Calculations on ordered Zn0.5Cd0.5SnO3 (R3, no. 146) with rSCAN yield a theoretical band gap of 1.9 eV.
With PBE, we obtain for a neutral In-on-Ga antisite defect in a sheet of ordered In0.5Ga0.5Se (supercell of 32 atoms) an ionization potential of 5.9 eV.
With SevenNet-0 (machine-learned potential), we obtain for ordered Ta0.5Nb0.5P (Pmm2, no. 25) a shear modulus (Hill average) of 70.38 GPa, a Young's modulus (Hill average) of 188.3 GPa, a Poisson's ratio (Hill average) of 0.338, a longitudinal speed of sound in a polycrystal of 5.752 km/s, a transverse speed of sound in a polycrystal of 2.849 km/s and an elastic Debye temperature of 377.2 K.
Calculations on BVS4 (100) (I-4, no. 82) (slab thickness = 10.1 Å) with PBE yield an electron affinity of 5.1 eV.
Calculations on Pb3SeTe2 (001) (Immm, no. 71) (slab thickness = 20.1 Å) with PBE (remark: doubtful: it includes the strain energy of another functional's geometry) yield a surface energy of 0.3 J/m2.
Calculations on La8O8TeSSe2 (C2/m) with SevenNet-0 (machine-learned potential) yield a transverse speed of sound in a polycrystal of 2.499 km/s and an elastic Debye temperature of 300.1 K.
With PET-MAD-S 1.6 (machine-learned potential), we obtain for Al incorporated on the Rh sublattice in RhO2 (P42/mnm, no. 136) (substitution level 1/8) a substitution energy of -5.0 eV.
Calculations on GeCSi4 (C2221) with r2SCAN yield a theoretical band gap of 0.6 eV.
Calculations on Nb4CN (010) (P21/m, no. 11) (slab thickness = 4.7 Å) with r2SCAN+rVV10 (remark: doubtful: it includes the strain energy of another functional's geometry) yield a surface energy of 3.2 J/m2.
Calculations on chalcopyrite MgSiP2 (I-42d) with PBE+D3 yield a volume of 21 Å³/atom. Experiment gives MgSiP2 (I-42d) a volume of 20.65 Å³/atom (diffraction).
Calculations on Ni2Mo2Fe (C2/m, no. 12) with LDA (remark: not the ground state) yield a density of states within about 0.4 eV of the Fermi level of 0.904 states/eV per atom, a spin polarisation near the Fermi level of -2.54 % and a largest spin moment on one atom of 1.983 μB.
Calculations on MoTaN2 (P-3m1, no. 164) with PBE yield a density of states within about 0.2 eV of the Fermi level of 0.402 states/eV per atom and a mean Fermi velocity of 6.024 10⁵ m/s.
Calculations on CeSrO3 (P3m1, no. 156) with PBE+D3 yield a theoretical band gap of 1.9 eV.
Calculations on NiFeB2 (100) (Pmn21, no. 31) (slab thickness = 7.7 Å) with r2SCAN (remark: doubtful: it includes the strain energy of another functional's geometry) yield a surface energy of 3.2 J/m2.
With PBEsol, we obtain for a neutral missing Ti atom in ordered Ba0.5Sr0.5TiO3 (I4mm, no. 107) (30-atom cell, chemical potentials of the pure elements) a formation energy of 15.0 eV.
With PBEsol, we obtain for Pb incorporated on the Al sublattice (site 2 of 2) in ordered In0.5Ga0.5AlO3 (R3, no. 146) (substitution level 1/8) a theoretical widest gap near the Fermi level of 1.556 eV and a theoretical gap between filled and empty levels of 0.000 eV.
Calculations on ordered ZnSe0.4Te0.6 (11-20) (R3m, no. 160) (slab thickness = 4.2 Å) with PBE (remark: doubtful: it includes the strain energy of another functional's geometry) yield a surface energy of 0.2 J/m2.
Calculations on CoAuAs2 (P-3m1, no. 164) with PBE yield a lattice constant a of 3.846 Å, a lattice constant c of 5.327 Å, a density of 9.877 g/cm³, a mean distance to the nearest neighbour of 2.489 Å and a shortest distance between two atoms of 2.431 Å.
With GFN1-xTB (tight binding), we obtain for Al3Ga2InP6 (Cm, no. 8) a volume of 22 Å³/atom.
With r2SCAN, we obtain for WMoAl10 (P312) a lattice constant a of 4.865 Å and a lattice constant c of 8.831 Å.
With r2SCAN+rVV10, we obtain for a 2D sheet of 1T-CrTe2 (thickness 1 layer) a work function of 5.6 eV.
Calculations on a neutral missing Nb atom in a sheet of NbSe2 (supercell of 36 atoms) with PBE yield a work function of 5.5 eV.
With PBEsol, we obtain for Fe incorporated on the Cr sublattice in a sheet of CrSiTe3 (substitution level 1/6) (remark: doubtful) a theoretical widest gap near the Fermi level of 0.300 eV.
Calculations on V2CdO6 (010) (C2/m, no. 12) (slab thickness = 5.4 Å) with r2SCAN yield a theoretical band gap of 3.0 eV.
With MACE-MPA-0 (machine-learned potential), we obtain for ZnCdSnMgO4 (Pmmm, no. 47) a formation energy of -1.4 eV/atom.
Calculations on a neutral O interstitial in GeSiO4 (Cmmm) (24-atom cell) with PBE yield a largest shift of a host atom of 0.691 Å.
Calculations on a neutral Si-on-C antisite in Si5C3 (P-43m) (32-atom cell) with r2SCAN yield a mean outward shift of the defect site's first shell of neighbours of 0.305 Å and a largest shift of a host atom of 0.315 Å.
Calculations on a sheet of InS (P63/mmc) (4 layers) with LDA yield an ionization potential of 6.1 eV.
Calculations on a sheet of Si5GeAs3P3 with PBE0@PBE yield a theoretical band gap of 3.0 eV.
With HSE06@PBE, we obtain for PbSrF4 (R-3m, no. 166) a theoretical smallest direct gap of 6.331 eV.
With HSE06, we obtain for the (001) surface of TiO2 (Pnma) (18.0 Å film) a theoretical smallest direct gap of 4.348 eV. As measured, bulk TiO2 (anatase, I41/amd) has a smallest direct gap of 3.5 eV.
With PBE, we obtain for t-ZrO2 (100) (slab thickness = 7.2 Å) an electron affinity of 2.7 eV. Experimentally, ZrO2 (phase not stated) has an electron affinity of 2.5 eV.